First-principles data

Crystal & Symmetry & Functional & Remark & Result & measured \\
\hline
KCoO2 & P4/nmm & r2SCAN+U & - & bulk modulus 76 GPa & - \\
CaCd$_{2}$TeO$_{6}$ & P2$_{1}$/c, no. 14 & r2SCAN & - & electron mass (at 13° from the normal to the bc plane) 0.31 m_e; electron mass (across that direction) 0.30 m_e & - \\
alpha-CeIr$_{2}$Si$_{2}$ & - & r2SCAN & - & volume 17 Å³ per atom & volume 17.00 Å³/atom (diffraction) \\
Mg$_{2}$In$_{8}$Bi & P4/mmm, no. 123 & r2SCAN & - & volume 26 Å³ per atom & - \\
SrMnF$_{6}$ & P-31c, no. 163 & r2SCAN+U & - & electron mass (in the ab plane) 26 m_e & - \\
BaYS2 & R3m & r2SCAN+rVV10 & - & volume 26 Å³ per atom & - \\
CaRuBO$_{5}$ & C2/c, no. 15 & r2SCAN & - & nearest neighbours (B–O) 1.48 Å; nearest neighbours (Ru–O) 1.85 Å; nearest neighbours (Ca–O) 2.24 Å & - \\
La$_{3}$MgSn$_{12}$ & P4/mmm, no. 123 & r2SCAN & metallic, and in good metals electrons carry most of the heat & bulk over shear modulus 3.59; longitudinal sound speed 3.31 km/s; transverse sound speed 1.49 km/s; mean sound speed 1.68 km/s; Debye temperature 167 K; minimum lattice thermal conductivity 0.39 W/(m K) & - \\
Pt$_{3}$Au$_{7}$ & C2/m, no. 12 & r2SCAN & - & states at Fermi level with spin-orbit coupling 0.42 per eV per atom & - \\
Tb$_{2}$Co$_{3}$Ga$_{9}$ & Cmcm, no. 63 & r2SCAN & - & mean Bader charge (Tb) 1.45 e; mean Bader charge (Co) -0.55 e; mean Bader charge (Ga) -0.14 e & - \\
Y$_{2}$AsO & Pmmn, no. 59 & r2SCAN & - & absorption of a small sphere in water (400 to 700 nm) 10 μm²/μm³; absorption of a small sphere in water (700 to 1350 nm) 8.4 μm²/μm³ & - \\
V$_{2}$O$_{3}$ & P-1, no. 2 & r2SCAN+U shifted to the HSE06 gap & - & calculated onset above band gap 0.10 eV; onset of direct absorption at 10 per μm 2.62 eV; direct absorption at 589 nm 0.00 per μm; efficiency of an ideal solar cell 0.5 μm thick by direct absorption 12.5 % & - \\